First-principles data

WMo2Pt (P42/mmc), in the unit cell of TiMo2Pt | r2SCAN meta-GGA | density of states within about 0.2 eV of the Fermi level 0.896 states/eV per atom
Sr2ZnCuAs2 (P-6m2) | PET-MAD-S 1.6 (machine-learned potential) | formation energy -0.9 eV/atom
SrPbF6 (P312) | HSE06+BSE | binding energy of the lowest direct exciton 3.044 eV | energy of the lowest bright exciton 3.202 eV | refractive index at 589 nm with excitons 1.602
CdGeN2 (I-42d) | HSE06 hybrid DFT | lattice constant a 4.901 Å | lattice constant c 8.656 Å | density 6.807 g/cm³ | mean distance to the nearest neighbour 1.961 Å | mean distance from Ge to its 4 nearest neighbours 1.861 Å
YTiN2 (R-3m) | DFT (PBEsol) | phonon-limited resistivity at 300 K 17 μΩ cm
Pb2ZnSnSe4 (P2/m) | DFT (PBEsol) | formation energy -0.4 eV/atom
SrNiCu2 (R3m) | N12 | formation energy 0.0 eV/atom
phenacite-type Ge3N4 | DFT (PBEsol) | static dielectric constant 10; vs experiment: Ge3N4 (phase not stated): static permittivity = 6.5 (film)
Ir2CuPtAl4 (C222) | DFT (PBEsol) | lowest optical phonon at the zone centre (negative if imaginary) 82.74 cm⁻¹
TiIrRhIn (I-4m2), -1% biaxial strain in the (001) plane | r2SCAN meta-GGA | density of states within about 0.2 eV of the Fermi level 0.289 states/eV per atom | mean Fermi velocity 6.718 10⁵ m/s | energy relative to the unstrained cell 2.888 meV/atom | mean in-plane stress, positive in tension -2.812 GPa
RbScTe2 (P-3m1) | PBEsol on HSE06 bands + spin-orbit coupling | electron mobility at 300 K (mean over directions) 19.27 cm²/(V s) | electron mobility at 300 K (in the basal plane) 25.09 cm²/(V s) | electron mobility at 300 K (along c) 7.635 cm²/(V s) | hole mobility at 300 K (mean over directions) 81.94 cm²/(V s) | hole mobility at 300 K (in the basal plane) 114.2 cm²/(V s) | hole mobility at 300 K (along c) 17.34 cm²/(V s)
KLi2Bi (Pmmn) | DFT (PBEsol) | hole mass (harmonic mean over directions) 0.155 m_e | shear modulus (Hill average) 10.71 GPa | Young's modulus (Hill average) 26.28 GPa | highest zone-centre vibration of the computed cell 374.4 cm⁻¹ | Poisson's ratio (Hill average) 0.227 | longitudinal speed of sound in a polycrystal 2.806 km/s
AlInN2 (P-4m2), +3% uniaxial deformation along [100], cell otherwise fixed | SOGGA11 | calculated smallest direct gap 1.078 eV; vs experiment: Al0.5In0.5N (alloy, wurtzite, P63mc): optical gap = 2.56 eV (film, sputtered on sapphire, degenerate n-type 10^20-10^21 cm-3, Burstein-Moss shifted)
Cu2PbSTeSe (P21) | DFT-LDA | density of states within about 0.4 eV of the Fermi level 0.594 states/eV per atom
GaAlN2 (P3m1), biaxially strained by +2.4% in the (10-10) plane | LC-ωPBE | calculated band gap 9.1 eV
KLiS (P-6m2) | WC (remark: without LO-TO splitting) | highest zone-center phonon frequency 422 cm-1
CsInO2 (R3m) | r2SCAN meta-GGA (remark: doubtful: two programs disagree under PBEsol) | mean lattice thermal conductivity at 300 K 6.970 W/(m K) | lattice thermal conductivity along the c axis at 300 K 4.710 W/(m K) | mean lattice thermal conductivity at 300 K with a single isotope of each element 6.972 W/(m K)
AlB2N3 (P63mc), biaxially strained by -1.5% in the (0001) plane | MS2 | calculated smallest direct gap 5.282 eV
chalcopyrite AgAlS2 (I-42d), -2% uniaxial strain along [001] | GLLB-SC | calculated smallest direct gap 3.775 eV; vs experiment: unstrained AgAlS2 (I-42d): band gap = 3.13 eV (single crystal, room-temperature gap)
NbCu (P4/mmm), on the lattice of NbPt | DFT (PBEsol) | phonon-limited resistivity at 300 K 19 μΩ cm
La2AlGe (Amm2) | MACE-MPA-0 (machine-learned potential) | formation energy -0.7 eV/atom
InGaF6 (R-3) | HSE06@PBE | calculated band gap 6.8 eV
Mg4SnSiO8 (F-43m) | SCAN | mean electron effective mass 0.36 m_e
α-Pt2Si, strained +5.4% in shear between [110] and [001] | r2SCAN meta-GGA (remark: without LO-TO splitting) | highest zone-center phonon frequency 363 cm-1